DFT results

LDA predicts that AgCu<sub>5</sub>Cl<sub>6</sub> (P3m1, trigonal) (-1.5% [11-20] uniaxial strain) has a volume of 18 A^3/atom.
PBE predicts that Si<sub>3</sub>C<sub>2</sub> (Cm, monoclinic) has a volume of 12 A^3/atom.
MEAM (force field) gives Fe<sub>3</sub>Co<sub>3</sub>Ni<sub>4</sub> (P4mm, tetragonal) a bulk modulus K of 190 GPa.
PBEsol predicts that TiNb<sub>2</sub>N<sub>3</sub> (C2/m, monoclinic) (ε<sub>biax</sub> = +1.5% in the (001) plane) has a density of states N(E) averaged over approximately E<sub>F</sub> ± 0.4 eV of 0.452 states/eV per atom, a strain energy of 8.027 meV per atom and a mean in-plane stress σ<sub>∥</sub> (positive = tensile) of 8.299 GPa.
RPBE gives AgMg<sub>2</sub>OH<sub>3</sub> (P4/mmm, tetragonal) a density of states N(E) averaged over approximately E<sub>F</sub> ± 0.2 eV of 0.070 states/eV per atom.
LDA predicts that Ga<sub>7</sub>As<sub>6</sub>Sb (I-4m2, tetragonal) has a calculated direct gap E<sub>g</sub>,dir of 0.191 eV.
PBE predicts that cotunnite (PbCl2) (Pnma) has a volume of 28 A^3/atom. As measured, it has a volume of 25.91 Å³/atom (diffraction).
LDA gives AgScO2 (P3m1) an enthalpy of formation of -2.1 eV atom⁻¹.
non-SCC DFTB+LJ (tight binding) predicts that BN (P63/mmc) (remark: doubtful) has a reciprocal of the direction-averaged inverse hole effective mass of 0.967 m0.
PBE predicts that LiCuSi<sub>2</sub> (Cmcm, orthorhombic) has a calculated E<sub>g</sub> of 0.0 eV.
PBE predicts that Nb<sub>2</sub>SiC (P4/mmm, tetragonal) (ε<sub>biax</sub> = -1% in the (001) plane) has a (001) out-of-plane strain of 0.361 %.
SCAN gives IrPdNi₂Si₄ (#6) ((010) in-plane biaxial strain of -1%) a density of states N(E) averaged over approximately E<sub>F</sub> ± 0.2 eV of 0.262 states/eV per atom.
MS2 gives a 2D sheet of MnBiSbTe<sub>4</sub> a largest single-site spin moment (m<sub>max</sub>) of 4.202 μ_B.
PET-OMat-S (machine-learned potential) gives ScCo<sub>2</sub> (Fd-3m, cubic) a volume of 14 A^3/atom. In experiments on it, the volume is 13.63 Å³/atom (diffraction).
PET-OMat-S (machine-learned potential) predicts that Zr<sub>2</sub>MoRu<sub>3</sub>Si<sub>3</sub> (Amm2, orthorhombic) (-1% [100] uniaxial strain) has a strain energy of 0.708 meV per atom and a uniaxial stress σ (positive in tension) of -1.092 GPa.
GW (G0W0@PBE) gives 4H-SiC (+2% biaxial (0001) strain at constant perpendicular cell length) a calculated direct gap E<sub>g</sub>,dir of 4.229 eV. When unstrained SiC (cubic, F-43m) is measured, the smallest direct gap is 6.0 eV (300 K).
PBE+D3(BJ) gives TaPtSe<sub>4</sub> (C2/c, monoclinic) (+1.5% [010] uniaxial strain) a volume of 21 A^3/atom.
LDA gives calcite-type iron carbonate (lattice fixed to that of MnCO₃) a density of states N(E) averaged over approximately E<sub>F</sub> ± 0.2 eV of 1.399 states/eV per atom and a largest single-site spin moment (m<sub>max</sub>) of 3.518 μ_B. Experiment gives unstrained FeCO3 (calcite type, R-3c) an ordered moment of 5 μB (for Fe, neutron diffraction).
r²SCAN0 predicts that In<sub>2</sub>GaAs<sub>3</sub> (P3m1, trigonal) has a calculated E<sub>g</sub> of 1.2 eV.
PBE gives HfVP (Pnma, orthorhombic) a volume of 15 A^3/atom.
PBEsol predicts that Bi<sub>4</sub>TeSe<sub>3</sub> (R-3m, rhombohedral) (ε<sub>biax</sub> = +1% in the (0001) plane) has a unit cell dimension a of 4.662 Å, a lattice parameter c of 36.04 Å, a ρ of 8.816 g/cm^3, a mean nearest-neighbour (NN) spacing of 3.060 Å, a distance from tellurium to the closest atom in its first coordination shell of 3.196 Å and a distance from tellurium to the furthest atom in its first coordination sphere of 3.196 Å.
PBE+D3 gives In3GaSe2S2 (P3m1) (+3% biaxial strain in the (0001) plane) (remark: doubtful: the gap is so narrow that the bands may be crossed or inverted) a calculated direct gap E<sub>g</sub>,dir of 0.059 eV.
GW (G0W0@PBE) gives MgGa<sub>2</sub>SiO<sub>6</sub> (P-6m2, hexagonal) (at p = 4.5 GPa) a calculated E<sub>g</sub> of 2.2 eV.
PBE predicts that ZrRuCoSi<sub>2</sub> (I-4m2, tetragonal) has an enthalpy of formation of -0.8 eV atom⁻¹.
r2SCAN predicts that Fe<sub>4</sub>Co<sub>5</sub>Ni (P4/mmm, tetragonal) (+3% [100] uniaxial strain) has a lattice parameter c of 13.94 Å, a ρ of 8.438 g/cm^3, a mean nearest-neighbour (NN) spacing of 2.440 Å, a distance from cobalt to the closest atom in its first coordination shell of 2.422 Å, a distance from cobalt to the furthest atom in its first coordination sphere of 2.913 Å and a mean lateral strain ε<sub>lat</sub> of -1.019 %.
PET-OMat-S (machine-learned potential) gives B2 FeRh (ε<sub>biax</sub> = -1.5% in the (001) plane) a volume of 13 A^3/atom. Experimentally, unstrained FeRh (Pm-3m) has a volume of 13.41 Å³/atom (diffraction).
PBE+U gives EuCu<sub>5</sub>InAl<sub>6</sub> (Imm2, orthorhombic) a largest single-site spin moment (m<sub>max</sub>) of 6.690 μ_B.
PBE gives BaMnPBi (I4/mmm, tetragonal) a largest single-site spin moment (m<sub>max</sub>) of 4.018 μ_B.
PET-OMat-S (machine-learned potential) gives antifluorite Mg<sub>2</sub>Pb a bulk modulus K of 32 GPa. Experiment gives it a bulk modulus of 38.6 GPa.
PBE predicts that t-ZrO<sub>2</sub> has a total (electronic + ionic) dielectric constant of 92. Measurements on it find a static permittivity of 26 (tetragonal, ceramic, 298 K, at 100 kHz).
PBE predicts that HfSiCSn (Pmm2) has a volume of 19 A^3/atom.
LDA gives AuReO<sub>4</sub> (I4<sub>1</sub>/a, tetragonal) an electron effective mass m* of 0.52 m0.